First-principles data

Compound	Symmetry	System	Theory	Remark	Result	experiment
LaCrGe3	P6_3/mmc, #194	-1.5% [11-20] uniaxial strain	PBEsol	-	density of states within about 0.2 eV of the Fermi level 0.389 states/eV per atom; spin polarisation near the Fermi level -45.12 %; largest spin moment on one atom 1.466 μB	unstrained LaCrGe3 (hexagonal BaNiO3-type, P63/mmc): ordered moment = 1.25 μB (for Cr)
TiSnS4	-	isolated sheet, -2.4% in-plane biaxial strain	WC	-	density of states within about 0.2 eV of the Fermi level 0.163 states/eV per atom; energy relative to the unstrained cell 13.40 meV/atom; mean in-plane stress, positive in tension -2.328 N/m	-
Pt2GaSb	Pmn21	-	RPBE	-	density of states within about 0.2 eV of the Fermi level 0.254 states/eV per atom	-
Ti4MoN5	R-3m, #166	-1% biaxial strain parallel to (0001)	PBE	doubtful	density of states within about 0.2 eV of the Fermi level 0.405 states/eV per atom; energy relative to the unstrained cell 3.316 meV/atom	-
Ni3AuCu2Sn2	Pm, #6	+1.2% biaxial strain parallel to (001)	PBEsol	-	density of states within about 0.2 eV of the Fermi level 0.533 states/eV per atom; energy relative to the unstrained cell 2.379 meV/atom; mean in-plane stress, positive in tension 2.329 GPa	-
Hg2PH	R3m	-	optB88-vdW	-	density of states within about 0.2 eV of the Fermi level 0.326 states/eV per atom; mean Fermi velocity 5.047 10⁵ m/s	-
Pt2Si	P6_3/mmc, #194	under 12 GPa	PBE	-	density of states within about 0.2 eV of the Fermi level 0.424 states/eV per atom	-
BaRuO2Se	P4/mmm, #123	under 15 GPa	LAK	-	density of states within about 0.2 eV of the Fermi level 0.298 states/eV per atom; spin polarisation near the Fermi level -51.78 %	-
BaPbH6	R-3m, #166	under 16 GPa	WC	doubtful	density of states within about 0.2 eV of the Fermi level 0.013 states/eV per atom	-
BaSrV2S6	P-6m2	-	PBEsol	-	density of states within about 0.2 eV of the Fermi level 0.708 states/eV per atom; spin polarisation near the Fermi level 80.24 %; largest spin moment on one atom 0.767 μB	-
In2AlNSb2	I-4m2, #119	-	r²SCAN	-	density of states within about 0.2 eV of the Fermi level 0.267 states/eV per atom	-
Co4NiGe	P-6m2, #187	under 7.5 GPa	PBEsol	-	density of states within about 0.2 eV of the Fermi level 1.281 states/eV per atom; spin polarisation near the Fermi level -62.12 %; largest spin moment on one atom 1.440 μB	-
Nb2SSe3	-	sheet	PBEsol	-	density of states within about 0.2 eV of the Fermi level 0.803 states/eV per atom	-
VGe3	Pm-3n	-0.75% uniaxial strain along [111]	PBE	-	density of states within about 0.2 eV of the Fermi level 0.538 states/eV per atom; largest spin moment on one atom 1.398 μB	-
CdGa2SnO6	P-6m2, #187	-	PBEsol+D3(BJ)	-	density of states within about 0.2 eV of the Fermi level 0.100 states/eV per atom	-
MgCu2PbTe4	I-4, #82	-	PBE	-	density of states within about 0.2 eV of the Fermi level 0.430 states/eV per atom	-
EuGe2-type CaSi2	P-3m1	-	LDA	-	density of states within about 0.2 eV of the Fermi level 0.200 states/eV per atom; mean Fermi velocity 6.440 10⁵ m/s	-
PtNiAl3	P3m1, #156	-	PBEsol	-	density of states within about 0.2 eV of the Fermi level 0.211 states/eV per atom; Drude plasma energy (mean over directions) 5.355 eV; Drude plasma energy (in the basal plane) 5.780 eV; Drude plasma energy (along c) 4.383 eV; resistivity times mean free path, ρλ (mean over directions) 15.69 10⁻¹⁶ Ω m²; resistivity times mean free path, ρλ (in the basal plane) 13.41 10⁻¹⁶ Ω m²	-
ZrNiSi4	R-3m	-	WC	-	density of states within about 0.2 eV of the Fermi level 0.283 states/eV per atom	-
CoNi3Si2	P-3m1	-	r2SCAN+rVV10	doubtful: the average over energy may be far from the value at the Fermi level itself, and can even change the other way	density of states within about 0.2 eV of the Fermi level 0.546 states/eV per atom	-
WPtS4	P2/m	-	r²SCAN	-	density of states within about 0.2 eV of the Fermi level 0.432 states/eV per atom	-
Ni2InSb	Immm, #71	under 2 GPa	RPBE	-	density of states within about 0.2 eV of the Fermi level 0.556 states/eV per atom; mean Fermi velocity 4.527 10⁵ m/s	-
FeAg3	Pm-3m	on the lattice of AlAg3	r2SCAN+rVV10	-	density of states within about 0.2 eV of the Fermi level 1.181 states/eV per atom; mean Fermi velocity 2.942 10⁵ m/s; spin polarisation near the Fermi level -74.88 %; largest spin moment on one atom 3.241 μB	-
RuNi	Pm-3m, #221	-	revTPSS	-	density of states within about 0.2 eV of the Fermi level 1.153 states/eV per atom; mean Fermi velocity 4.258 10⁵ m/s	-